DFT results

Task: estimate the DD-r2SCANH with spin-orbit coupling result for PbTiTeO6 [P312].
Answer: calculated bandgap energy 3.45 eV

Task: estimate the r²SCAN result for Co15CuPbS32Zn7 [R3m].
Answer: shear modulus of elasticity 60 GPa and Young's modulus (Y) 152 GPa

Task: estimate the r²SCAN result for BrLi5Te2 [Imm2].
Answer: formation energy -1.28 eV atom⁻¹

Task: estimate the a hybrid's calculation of manganese's light (HSE06 ΔSCF on r2SCAN+U's structure, scaled to measurement) result for scheelite-type F4SrZn.
Answer: Mn²⁺ photoluminescence (PL) energy 2.22 eV

Task: estimate the r²SCAN result for N5Sr2Zr3 [R-3m].
Answer: average volume per atom 14.0 Å³ per atom

Q: What does r2SCAN+rVV10 give for a (0 1 2)-oriented AgCl3Cs2 surface [Pnma] (against: InP) (remark: about 0.5 eV more on a face of like energy)?
A: The IE (semilocal DFT) is 5.68 eV and the electron affinity χ from a semilocal functional is 2.14 eV.

Q: What does HSE give for strontium sulphate (SrSO4) [I4_1/a]?
A: The average volume per atom is 12.9 Å³ per atom.
As measured, SrSO4 (Pnma) has a volume of 12.79 Å³/atom (diffraction).

Task: estimate the r²SCAN result for Cd2Pd5Th [P4/mmm].
Answer: formation energy -0.70 eV atom⁻¹